According to r²SCAN, Au substituting for Cu (4-fold site) in α-Cu3V2O8 (space group P-1) (1 in 6) has a cell spin magnetic moment of 4 Bohr magnetons and a maximum atom-resolved spin moment of 0.598 Bohr magnetons.
At the HSE06 level, the (11-20) surface plane of Ga3AlPSb3 (space group P3m1) (10.5 Å thick film) shows a mean distance to the closest neighbouring atom of 2.522 Å, a geometric slab thickness excluding atomic radii of 9.164 Å and a minimum atomic pair distance r_min of 2.291 Å.
At the r2SCAN+D4 level, the (0 1 0) surface plane of Ag2GaS3 (space group Cc) (12.0 Å thick film) shows a surface formation energy of 0.61 J/m².
At the r2SCAN+rVV10 level, a neutral O-site vacancy (V(O)) in Rb2Cd2OSe2 (space group C2/m) (28-atom supercell, referenced to the pure elements) (remark: doubtful: it includes the strain energy of another functional's geometry) shows a defect formation enthalpy ΔH_f of 3.00 eV.
At the PBEsol level, neutral antisite La on the In sublattice (La(In)) in CsCl-type LaIn (32-atom host supercell) shows a mean density of states in a window of roughly ±0.4 eV centred on E_F of 0.827 states/eV per atom.
According to OFR2, Al-site Ge (Ge(Al)) (next to 4 Rh and 4 Ru) in RuRhCoAl3 (space group P4mm) (substituted fraction x = 1/12) (remark: doubtful: it includes the strain energy of another functional's geometry) has a ΔE_sub of 0.98 eV.
At the r²SCAN level, the (1 1 0) surface plane of RaPo (space group Fm-3m) (12.9 Å thick film) shows a conduction band minimum below the vacuum level of 2.50 eV.
At the HSE06 level, Cu2CdSiS2Te2 (space group C2) shows a calculated largest energy gap near the Fermi level of 1.640 eV and a calculated energy gap between occupied and unoccupied states of 1.640 eV.
At the HSE06 level, the (1 0 0) surface plane of Sr2CuGaO3S (space group P4/nmm) (9.6 Å thick film) shows a calculated electronic band gap of 1.12 eV. When bulk Sr2CuGaO3S (P4/nmm) is measured, the band gap is 2.43 eV (powder, diffuse reflectance).
At the SG4 level, SnPbSi4CGe5 (space group R3) shows a mean density of states in a window of roughly ±0.4 eV centred on E_F of 0.201 states/eV per atom.
At the PBEsol level, a (110) film of Ir5CoAl4 (about 8 Å thick, with Ni for the outermost Co) shows a magnetic moment per atom of 0.18 μ_B/atom.
According to rVV10, a neutral S-on-C antisite in V2CS2 (space group P-3m1) (35-atom cell) has a mean density of states in a window of roughly ±0.4 eV centred on E_F of 0.502 states/eV per atom.
According to PBEsol, Ge-site P (P(Ge)) (site 3 of 10) in Sn2Ge5 (space group Cm) (substituted fraction x = 1/30) (remark: doubtful) has a ΔE_sub of 0.12 eV.
According to r²SCAN, Ca6InO8 (space group Fm-3m) has a lattice constant a of 9.538 Å.
According to BLYP, NbW2Ge2Si4 (space group I4mm) has a calculated electronic band gap of 0.00 eV.
At the HSE06 level, the (11-20) surface of VSnO2 (space group R-3m) (9.1 Å film) shows a magnetic moment per atom of 0.43 μ_B/atom.
At the r2SCAN+rVV10 level, TaPt2Ni (space group Pmmn) shows a formation energy per atom of -0.70 eV/atom.
At the r²SCAN level, a neutral Ta-site vacancy (V(Ta)) in Ta2RuSi2 (space group C2/m) (30-atom host supercell) shows an average outward breathing displacement of the defect's nearest neighbours of -0.025 Å and a largest displacement of a host atom of 0.221 Å.
At the r²SCAN level, TiIrZn2 (space group F-43m) shows a mean density of states in a window of roughly ±0.2 eV centred on E_F of 0.720 states/eV per atom and an avg. Fermi velocity v_F of 3.410 10⁵ m/s.
At the HSE06 level, Zn-site Ga (Ga(Zn)) in MgHfZn2 (space group Fm-3m) (substituted fraction x = 1/16) shows a mean density of states in a window of roughly ±0.4 eV centred on E_F of 0.308 states/eV per atom.
At the HSEsol level, the (1 0 1) surface plane of tetragonal pentavanadium trisilicide (10.4 Å thick film) (remark: doubtful: it includes the strain energy of another functional's geometry) shows a surface formation energy of 2.66 J/m².
At the r2SCAN+D3(BJ) level, ordered In0.375Ga0.625Se (space group P3m1) shows a lattice constant a of 3.848 Å and a length of lattice vector c of 32.87 Å.
According to r²SCAN, a neutral Cl-site vacancy (V(Cl)) in Rb2OsF2Cl4 (space group C2/m) (36-atom host supercell) (remark: doubtful: the run may have ended in a false, metastable or unconverged electronic or spin state) has a cell spin magnetic moment of 7 Bohr magnetons and a maximum atom-resolved spin moment of 1.132 Bohr magnetons.
At the PBEsol level, the (0 0 1) surface plane of B1 sodium hydride (14.3 Å thick film) shows a valence band maximum below the vacuum level of 4.15 eV.
At the PBEsol+DMFT level, Sn-site Nb (Nb(Sn)) in rocksalt tin monoselenide (dopant: Nb, 25%) shows a max. long-lived d moment (PM state) of 2.784 Bohr magnetons and a largest unscreened (instantaneous) d-shell local moment of 2.944 Bohr magnetons.
At the SevenNet-0 (machine-learned potential) level, LiScPb2O6 (space group R3) shows a B_0 of 89 GPa.
At the PBEsol level, the (10-10) surface plane of Y2Ir3Ga (space group P6_3/mmc) (14.2 Å thick film) shows a mean density of states in a window of roughly ±0.2 eV centred on E_F of 0.647 states/eV per atom.
At the HSE06 level, the (1 0 0) surface plane of GaAl2As3 (space group Pmn2_1) (8.0 Å thick film) shows a mean distance to the closest neighbouring atom of 2.435 Å, a geometric slab thickness excluding atomic radii of 6.518 Å and a minimum atomic pair distance r_min of 2.422 Å.
According to PET-OMat-S (machine-learned potential), Pd2Ag5 (space group C2/m) has a formation energy per atom of -0.07 eV/atom.
At the r²SCAN level, the (0 0 1) surface plane of AgAl (space group P2_1/m) (13.3 Å thick film) (remark: doubtful) shows a mean density of states in a window of roughly ±0.2 eV centred on E_F of 0.246 states/eV per atom.
At the r²SCAN level, CaSn2O4 (space group Imma) shows a lattice constant a of 6.242 Å, a cell parameter along the b axis of 7.549 Å and a length of lattice vector c of 9.138 Å.
According to PBEsol, neutral antisite As on the Te sublattice (As(Te)) (site 2 of 2) in TlAsTe2 (space group R3m) (28-atom host supercell) has a calculated energy gap between occupied and unoccupied states of 0.000 eV and a calculated largest energy gap near the Fermi level of 0.343 eV. In experiments on undoped TlAsTe2 (amorphous), the optical gap is 0.62 eV (300 K).